monoclinic N7 Sc4 Y3 (C2/m) by r2SCAN meta-GGA => hole effective mass (harmonic mean over directions) 0.371 mₑ
orthorhombic Fe1 O8 V2 Zn2 (Cmce) by PBE+U => E_f -2.07 eV per atom
hexagonal O1 Te2 Y2 (P-6m2), -1% uniaxial strain along [0001] by DFT (PBE) => strain energy Es 1.383 meV/atom, uniaxial stress σ (positive in tension) -1.622 GPa
tetragonal Ge3 Si1 (P-4m2) by DFT (PBEsol) => calculated band gap Eg 0.22 eV
hcp Al (P63/mmc) by r2SCAN meta-GGA => electronic DOS in a window of about ±0.2 eV centered on the Fermi energy 0.381 states/eV per atom, Fermi-surface average of vF 15.28 10⁵ m/s, Hill shear modulus 30.47 GPa, Hill-averaged Young's modulus 82.05 GPa, elastic tensor component C11 143.3 GPa, elastic tensor component C12 66.92 GPa [observed: Al (Fm-3m): Young's modulus 70 GPa (bulk); Al (fcc, Fm-3m): shear modulus 26 GPa]
tetragonal Nb2 S5 (I4/mmm) by DFT (PBEsol) => lattice constant a 6.426 angstrom, lattice parameter c 11.39 angstrom, crystal density 2.445 g/cm^3, mean NN distance 2.312 angstrom, minimum distance from S to its nearest neighbors 2.268 angstrom, largest S–ligand distance in the first coordination shell 2.344 angstrom
monoclinic Ca1 Cd1 I4 (C2/m) by PBEsol+D3 => E_f -1.65 eV per atom
orthorhombic Br5 Cs1 I1 Pd1 Rb1 (Imm2) by r2SCAN meta-GGA => calculated band gap Eg 0.47 eV
orthorhombic La1 Li1 P2 Sn1 (Pmmm) by DFT (PBEsol) => calculated band gap Eg 0.00 eV
orthorhombic Cd1 O4 Sn1 Zn1 (Pmma), +3% uniaxial strain along [001] by DFT (PBEsol) => V/N 13.0 Å³/atom
In4Se3S (P3m1) by PBE+D3(BJ) => elastic tensor component C13 13.28 GPa, elastic tensor component C33 39.66 GPa, elastic tensor component C44 9.33 GPa, ν_VRH 0.277
monoclinic Co1 Ge1 Pd1 Si1 (Pm) by RPBE => electronic DOS in a window of about ±0.2 eV centered on the Fermi energy 0.318 states/eV per atom
Pt4SiGe3 (Pm) by PET-OMat-S (machine-learned potential) => incompressibility 149 GPa
BaGa2ZrO6 (P4/mmm) by rSCAN => E_f -2.51 eV per atom
rhombohedral Bi1 Sb3 Se3 Te3 (R3m), -2.25% biaxial strain in the (001) plane by HSEsol => calculated Eg^dir 0.298 eV
tetragonal Ba1 Mn2 O6 Sn1 (P4/mmm) by DFT (PBEsol) => electronic DOS in a window of about ±0.2 eV centered on the Fermi energy 0.228 states/eV per atom, spin polarisation of the electronic states near the Fermi level 84.45 %, largest single-site spin moment (m_max) 2.881 Bohr magnetons
orthorhombic Hf1 O4 Sn1 (Cmmm), -1% biaxial strain in the (001) plane by DFT (PBEsol) => V/N 12.2 Å³/atom
cubic Au4 Br1 N1 (P-43m) by r2SCAN+rVV10 => V/N 22.4 Å³/atom
orthorhombic Ge1 O6 Si2 (C222) by DFT (PBEsol) => calculated band gap Eg 4.59 eV
trigonal Al1 La1 Te3 (P3m1) by PBE+D3(BJ) => lowest zone-centre optic mode frequency (negative when imaginary) 29.38 1/cm
face-centered cubic cobalt metal by revPBE => elastic tensor component C12 157.7 GPa, elastic tensor component C44 137.7 GPa, largest single-site spin moment (m_max) 1.776 Bohr magnetons, ν_VRH 0.288, longitudinal wave velocity of the polycrystalline aggregate 6.077 km/s, aggregate shear-wave velocity VS 3.317 km/s [observed: C12 160 GPa (298 K), C44 92 GPa (298 K), Poisson's ratio 0.337 (β (fcc), 298 K); Co (P63/mmc): longitudinal speed of sound 5.827 km/s (298 K), transverse speed of sound 3000 m/s, or 3 km/s; Co (cubic close-packed (fcc), nanocrystalline, Fm-3m): ordered moment 1.8 μB (film, 21.6 nm, for Co, 300 K, SQUID magnetometry)]
hexagonal Hf1 O2 Ti1 (P-6) by PBE+U => calculated band gap Eg 0.00 eV
wurtzite aluminum monophosphide (P63mc) by DFT (PBE) => aggregate shear-wave velocity VS 4.441 km/s, θD from the mean sound velocity 534.2 K [observed: AlP (F-43m): Debye temperature 687 K (300 K)]
cinnabar mercury(II) telluride by GW (G₀W₀@PBE) => calculated band gap Eg 0.70 eV [observed: HgTe (F-43m): band gap 0.0 eV (300 K)]
NbW5 (Cmmm) by DFT-LDA => electronic DOS in a window of about ±0.2 eV centered on the Fermi energy 0.396 states/eV per atom
monoclinic Co1 Cu1 Ni2 (C2/m) by DFT (PBE) => magnetic moment 0.69 Bohr magnetons per atom
diamond cubic Si (Fd-3m) by DFT-LDA => V/N 19.7 Å³/atom [observed: volume 20.02 Å³/atom (diffraction)]
rhombohedral scandium orthoaluminate (R32), -1.5% biaxial strain in the (10-10) plane by PET-OMAD-S (machine-learned potential) => V/N 9.9 Å³/atom [observed: unstrained ScAlO3 (Pnma): volume 9.30 Å³/atom (293 K, diffraction)]
Ag (Fm-3m) by DFT (PBE) => electronic DOS in a window of about ±0.2 eV centered on the Fermi energy 0.275 states/eV per atom, Fermi-surface average of vF 13.92 10⁵ m/s, Hill shear modulus 27.59 GPa, Hill-averaged Young's modulus 75.21 GPa, elastic tensor component C11 111.2 GPa, elastic tensor component C12 81.52 GPa [observed: shear modulus 30.3 GPa (293 K, isotropic aggregate), Young's modulus 83 GPa (fcc), C11 120 GPa (fcc, single crystal, 298 K), C12 93.67 GPa (single crystal, 293 K, adiabatic)]
InGaAl2O6 (R3) by MACE-MPA-0 (machine-learned potential) => V/N 10.0 Å³/atom
rhombohedral Ge3 N8 Sn3 (R-3m), -1% biaxial strain in the (11-20) plane by DFT (PBEsol) => V/N 11.4 Å³/atom
NaLaAu4O8 (I-4) by HSE06@PBE => calculated Eg^dir 3.270 eV